{"compound": "copper molybdenum oxide (Cu₂Mo₂O₇)", "space_group": "P1̄", "method": "r²SCAN", "atomic volume [Å³/atom]": 12.2}
{"compound": "FeAu", "space_group": "P4/mmm", "method": "GAM", "total magnetic moment per atom [μB per atom]": 1.57}
{"compound": "MgCdBeZnS₄", "space_group": "I4̄", "method": "HSE06", "volumetric mass density [g/cm3]": 3.487, "average distance from each atom to its closest neighbor [Å]": 2.253, "unit cell dimension a [Å]": 5.404, "cell parameter along the c axis [Å]": 11.07, "mean distance d_avg of the 4 nearest atoms from the Be site [Å]": 2.140}
{"compound": "Zn3Cd3SSe5", "space_group": "P3m1", "method": "PET-OMat-S (machine-learned potential)", "lowest Γ-point phonon frequency excluding acoustic modes (imaginary reported as negative) [1/cm]": 25.19}
{"compound": "iridium zinc silicide (Ir₄Zn₃Si)", "space_group": "I4/mmm", "method": "PBEsol", "remark": "without LO-TO splitting", "highest optical phonon frequency at Γ [1/cm]": 321}
{"compound": "Sc₈AsP₃Te₄", "space_group": "R3̄m", "method": "PBEsol", "lowest Γ-point phonon frequency excluding acoustic modes (imaginary reported as negative) [1/cm]": 81.50}
{"compound": "SrRh₂SiGe", "space_group": "I4mm", "method": "PBEsol+DMFT", "highest long-lived on-site d-electron moment in the paramagnetic (PM) phase [μB]": 0.043, "maximum short-time (τ = 0) d-shell moment [μB]": 1.152, "quasiparticle mass renormalization": 1.043}
{"compound": "SrCuSeF", "space_group": "P4/nmm", "system": "(001) biaxial strain, ε = +0.75%", "method": "r²SCAN", "median of the optical transition energies [eV]": 6.054, "energy relative to the unstrained structure [meV atom⁻¹]": 0.563, "⟨σ∥⟩ (tension positive) [GPa]": 0.766}
{"compound": "Al₆Te₂Se₃S", "space_group": "P3m1", "method": "r2SCAN+D3(BJ)", "directionally averaged hole effective mass (harmonic mean) [m0]": 0.342}
{"compound": "C₁₂H₇NO₃", "space_group": "P1̄", "system": "external pressure of 2 GPa", "method": "MGGAC", "theoretical E_gap [eV]": 2.18}
{"compound": "FeGa3", "space_group": "P42/mnm", "method": "PBEsol", "E_f [eV per atom]": -0.27, "lab value": "formation enthalpy -99.2 kJ/mol (powder, 298 K, direct synthesis calorimetry)"}
{"compound": "silver gallium tin selenide (AgGaSnSe₄)", "space_group": "Imma", "method": "HSE06", "remark": "doubtful", "theoretical Eg (direct) [eV]": 0.770}
{"compound": "titanium vanadium niobium oxide (TiV₂NbO₈)", "space_group": "P2/m", "system": "external pressure of 7.5 GPa", "method": "r²SCAN", "density of electronic states g(E) within roughly 0.4 eV on either side of the Fermi level [states/eV per atom]": 0.410, "spin polarization P close to the Fermi level [%]": 94.52, "maximum site-projected spin moment [μB]": 1.421}
{"compound": "nickel iridium palladium germanide (Ni₄IrPdGe₂)", "space_group": "P4̄m2", "method": "PBEsol", "density of electronic states g(E) within roughly 0.2 eV on either side of the Fermi level [states/eV per atom]": 1.012}
{"compound": "barium lanthanum iron oxide (BaLaFe₂O₆)", "space_group": "P4/mmm", "method": "PBEsol", "E_f [eV per atom]": -2.27}
{"compound": "Pd₄In₃ intermetallic", "space_group": "R3̄", "system": "[11̄00] axis strained uniaxially by +2.25%", "method": "HSE12s", "density of electronic states g(E) within roughly 0.4 eV on either side of the Fermi level [states/eV per atom]": 0.287}
{"compound": "Ge₇C", "space_group": "Pmm2", "method": "LAK", "remark": "doubtful: it includes the strain energy of another functional's geometry", "E_f [eV per atom]": 0.31}
{"compound": "Pb₃Hg₂S₄Se", "space_group": "R3m", "method": "PBEsol", "volumetric mass density [g/cm3]": 8.541, "average distance from each atom to its closest neighbor [Å]": 2.861, "unit cell dimension a [Å]": 4.088, "cell parameter along the c axis [Å]": 49.56, "mean distance d_avg of the 6 nearest atoms from the Hg site [Å]": 2.799}
{"compound": "bromoform (CHBr₃)", "space_group": "P6₃", "system": "external pressure of 4.5 GPa", "method": "HSE06+D3", "theoretical Eg (direct) [eV]": 4.802}
{"compound": "cesium lead triiodide", "space_group": "Cmcm", "method": "PBEsol", "theoretical E_gap [eV]": 2.25}
{"compound": "Heusler Ni₂MnSn", "method": "PBEsol", "total magnetic moment per atom [μB per atom]": 1.00, "lab value": "saturation moment per atom 1.012 μB (saturation magnetisation)"}
{"compound": "chalcopyrite magnesium silicon arsenide", "system": "sheared by +1.5% between the [100] and [001] axes", "method": "HSE06", "photon energy at which the absorption coefficient reaches 10 μm⁻¹ [eV]": 3.008, "reflectivity at 589 nm [%]": 27.16, "589 nm refractive index": 3.177, "589 nm extinction coefficient": 0.001, "193 nm refractive index": 1.843, "193 nm extinction coefficient": 2.542}
{"compound": "Zr₄Se₂TeS₅", "space_group": "Cm", "method": "DD-r2SCANH", "theoretical Eg (direct) [eV]": 1.029}
{"compound": "gold barium bismuth antimonide (Au₈Ba₂Bi₃Sb)", "space_group": "Pm", "method": "TASK", "density of electronic states g(E) within roughly 0.4 eV on either side of the Fermi level [states/eV per atom]": 0.256}